Calculated properties

| Formula | Space group | System | experiment | Theory | Remark | Result |
|---|---|---|---|---|---|---|
| alpha-GeSe | Pnma | sheet, 2 layers | GeSe (orthorhombic (GeS-type, Pnma)): ionisation energy 5.47 eV (photoemission) | HSE06@PBE | - | ionisation energy 4.80 eV |
| In3Ga2P4As | R3m | (11-20) surface, 8.2 Å film | - | DFT-LDA | - | ionisation energy 5.28 eV |
| AuAgO | Cmme | neutral O monovacancy, 24-atom supercell | - | GGA-PBEsol | - | average outward displacement of the defect's nearest neighbors -0.383 Å; maximum host-atom displacement 0.526 Å |
| Al4GaAs5(100) | Imm2 | 8.0 Å thin film | - | rSCAN | - | calculated band-gap energy 1.43 eV |
| CuCo4(001) | Immm | 18.2 Å thin film | - | DFT-LDA | - | vacuum work function 4.87 eV |
| SiSn | P1 | - | - | r2SCAN meta-GGA | - | DOS near EF (about ±0.4 eV) 0.067 states/eV per atom |
| ZrSe2 | P-3m1 | Sb substituting for Se, under +0.75% of biaxial strain in the (0001) plane, 1 in 18 | - | DFT-LDA | doubtful: it includes the strain energy of another functional's geometry | substitution energy 2.23 eV |
| In6SbAs4P | Cm | - | - | GFN1-xTB (tight binding) | - | incompressibility 50 GPa |
| tetragonal SnF2(001) | - | 12.4 Å thin film | - | MS2 | - | ionisation energy 5.84 eV |
| W3GeSi5 | Fmm2 | neutral O interstitial, 27-atom cell, from the pure elements | - | GGA-PBEsol | - | defect formation enthalpy ΔHf 1.56 eV |
| alpha-GeTe | R3m | neutral Ge vacancy, 32-atom cell, Ge-rich | - | PET-OMat-S (machine-learned potential) | - | defect formation enthalpy ΔHf 0.44 eV |
| TiCs2PCl | P-6m2 | - | - | r2SCAN meta-GGA | - | magnetic moment per atom 0.38 Bohr magnetons per atom |